Task: estimate the PET-OMat-S (machine-learned potential) result for AgCo2Al3 (P4/mmm, no. 123).
Answer: bulk modulus 129 GPa

Task: estimate the PBEsol result for gallium tantalate (GaTaO4) (Cmmm, no. 65) (+3% strain applied along the [100] axis) (remark: without LO-TO splitting).
Answer: highest zone-center phonon frequency 775 cm-1

Q: What does HSEsol give for HgBe4STe4 (R3m)?
A: The computed smallest direct gap is 1.167 eV and the hole mass (harmonic mean over directions) is 0.350 m_e.

Q: What does r²SCAN give for La2Pt (I4/mcm, no. 140)?
A: The density of states within about 0.2 eV of the Fermi level is 1.041 states/eV per atom, the Drude plasma energy (mean over directions) is 3.734 eV, the Drude plasma energy (in the basal plane) is 3.248 eV, the Drude plasma energy (along c) is 4.553 eV, the resistivity times mean free path, ρλ (mean over directions) is 15.69 10⁻¹⁶ Ω m² and the resistivity times mean free path, ρλ (in the basal plane) is 18.42 10⁻¹⁶ Ω m².

Task: estimate the PBEsol result for CdHg3ZnSe5 (R3m, no. 160).
Answer: volume 27 Å³/atom

Q: What does AM05 give for low cristobalite (silicon dioxide)?
A: The computed smallest direct gap is 5.708 eV.
Experimentally, SiO2 (P42/mnm) has an optical gap of 8.75 eV (single crystal, 290 K, optical absorption threshold).

Task: estimate the PET-OMAD-S (machine-learned potential) result for BN (F-43m).
Answer: bulk modulus 364 GPa
Experiment gives it a bulk modulus of 400 GPa (zinc blende, 300 K, adiabatic, derived from elastic constants).

Task: estimate the optB88-vdW result for AlLaCu (P4/nmm, no. 129).
Answer: density of states within about 0.2 eV of the Fermi level 0.717 states/eV per atom

Q: What does MS0 give for Ca2Hf3O8 (C2/m, no. 12)?
A: The mean electron effective mass is 1.01 m_e.

Task: estimate the r²SCAN result for YGa4ScN6 (P3m1, no. 156) (in the unit cell of YGa4AlN6).
Answer: computed smallest direct gap 2.649 eV

Q: What does HSE06 give for Zr3Si (I4/mmm, no. 139)?
A: The computed band gap is 0.0 eV.
Experimentally, Zr3Si (Ti3P type, P42/n) has a band gap of 0 eV (a metal, no gap).

Q: What does r²SCAN give for In2SeMoO8 (Cmmm, no. 65)?
A: The formation energy is -1.5 eV/atom.

Q: What does rVV10 give for α-SnSe (Pnma) (-0.8% uniaxial strain along [100]) (remark: without LO-TO splitting)?
A: The highest zone-center phonon frequency is 175 cm-1.

Task: estimate the PBEsol result for tellurium (Te) (P3121, no. 152) (+4.5% shear, axes [0001] and [1-100]) (remark: doubtful: it relaxed to a cell whose proportions differ from the given one's by over 8%).
Answer: lowest optical phonon at the zone centre (negative if imaginary) 79.14 cm⁻¹

Q: What does SOGGA give for Hg3Al3S3I2Br (P31m, no. 157)?
A: The volume is 27 Å³/atom.

Q: What does RPA@r2SCAN give for Nb2Ni3Pt (C2, no. 5) (remark: doubtful: it includes the strain energy of another functional's geometry)?
A: The energy of mixing from NbPt2 and NbNi2 in the Immm structure is 1.747 meV/atom.

Q: What does r²SCAN give for C (Fd-3m) (+1.2% uniaxial strain along [111]) (remark: without LO-TO splitting)?
A: The highest zone-center phonon frequency is 1321 cm-1.
In the lab, unstrained C (diamond, Fd-3m) shows a highest zone-centre phonon of 1331 cm⁻¹ (Raman).

Q: What does PBEsol give for orthorhombic osmium diboride (under biaxial strain of +1% in the (001) plane)?
A: The computed band gap is 0.0 eV.
As measured, unstrained OsB2 (Pmmn) has a band gap of 0 eV (a metal, no gap).

Q: What does HSE06 give for In2C3N6 (C2/m, no. 12) (-3% strain applied along the [100] axis)?
A: The lowest optical phonon at the zone centre (negative if imaginary) is 85.67 cm⁻¹.

Q: What does PBEsol give for MgLu2GeO6 (R3, no. 146) (under biaxial strain of +1.2% in the (0001) plane)?
A: The energy relative to the unstrained cell is 3.680 meV/atom and the mean in-plane stress, positive in tension is 4.384 GPa.

Task: estimate the mBEEF result for W3VSi2C6 (P3m1).
Answer: volume 12 Å³/atom

Q: What does LDA give for Ge3TeSe8 (R-3m, no. 166) (in the unit cell of Sn3TeSe8)?
A: The density of states within about 0.4 eV of the Fermi level is 0.404 states/eV per atom.

Task: estimate the r²SCAN result for MgTiNi4 (F-43m, no. 216) (in the unit cell of MgHfNi4).
Answer: electron-phonon coupling constant λ 0.189 and electrons' mean free path at 300 K 5.406 nm

Q: What does BEEF-vdW give for Lu6WO12 (R-3)?
A: The volume is 13 Å³/atom.

Task: estimate the r²SCAN result for Mg2SnSiN4 (I-42m) (-4.5% uniaxial strain along [100], other dimensions held).
Answer: static dielectric constant 8

Task: estimate the HSE06 result for Rb4RhO4 (C2/m, no. 12).
Answer: volume 22 Å³/atom

Q: What does PBEsol give for B6P2AsSb3 (P3m1) (remark: doubtful: the gap is so narrow that the bands may be crossed or inverted)?
A: The computed band gap is 0.1 eV.

Task: estimate the r²SCAN result for Nb2Ru (I4/mcm, no. 140).
Answer: density 9.217 g/cm³, mean distance to the nearest neighbour 2.688 Å, lattice constant a 6.182 Å, lattice constant c 5.409 Å and mean distance from the Ru site to its 10 nearest neighbours 2.692 Å

Task: estimate the HSE06 result for Cd3Hg3Se2Te4 (Cm, no. 8).
Answer: computed smallest direct gap 0.629 eV

Q: What does r²SCAN give for SrCa5O6 (C2/m) (-1.5% biaxial strain in the (001) plane)?
A: The longest distance from Sr to its first shell of neighbours is 2.483 Å and the strain normal to the (001) plane is 0.893 %.

Task: estimate the PBEsol result for Y2NbVO8 (I-4, no. 82).
Answer: volume 12 Å³/atom

Task: estimate the PBEsol result for La2GaSi3 (C2, no. 5).
Answer: density of states within about 0.4 eV of the Fermi level 0.422 states/eV per atom